DFT results

## Pd7Al [Fm-3m]
r²SCAN+D3(BJ)-ATM results
volume per atom: 14.6 A^3/atom

## In2S2BrI [Pmm2]
r²SCAN0 results
theoretical bandgap: 3.28 eV

## AgNi5 [Pmmm]
WC results
magnetic moment: 0.49 μB/atom

## 10H-SiC [P3m1], pressurized to 16 GPa
PBEsol results
volume per atom: 9.7 A^3/atom
measured: SiC (P3m1) at ambient pressure: volume 10.34 Å³/atom (diffraction)

## SrRhGa6 [P4/mmm]
PET-MAD-S 1.6 (machine-learned potential) results
isotropic shear modulus μ (Hill approximation): 32.99 GPa
Hill Young's modulus EH: 85.94 GPa
elastic modulus C11: 127.9 GPa
elastic modulus C12: 31.48 GPa
elastic modulus C13: 55.88 GPa
elastic modulus C33: 110.3 GPa

## Be2Cd3Te5 [I-4m2]
r2SCAN results
directional harmonic mean hole mass ⟨1/mh*⟩⁻¹: 0.268 m0

## Ag2Cu2TiSe4 [I-42m]
r²SCAN+SOC results
directional harmonic mean hole mass ⟨1/mh*⟩⁻¹: 0.776 m0

## RuCuGa2 [P4/mmm], in the RuIrGa2 lattice
LDA (VWN) results
theoretical bandgap: 0.00 eV

## TaTiMo2 [C2/m], in the TaWMo2 lattice
r²SCAN+D3(BJ)-ATM+SOC results
average DOS within approximately ±0.2 eV of the Fermi level: 1.112 states/eV per atom
average band velocity magnitude at EF: 4.467 10⁵ m/s

## CsScCdBr6 [P312]
HSE06 results
theoretical bandgap: 4.23 eV

## NiO2 [P63mc], (0001) in-plane biaxial strain of +1.5%
vdW-DF-cx results
remark: doubtful: it relaxed to a cell whose proportions differ from the given one's by over 8%; without LO-TO splitting
maximum zone-center phonon frequency (no LO-TO splitting): 642 cm-1

## SrSn4Se2S3 [Imm2]
r2SCAN results
remark: doubtful
directional harmonic mean hole mass ⟨1/mh*⟩⁻¹: 0.113 m0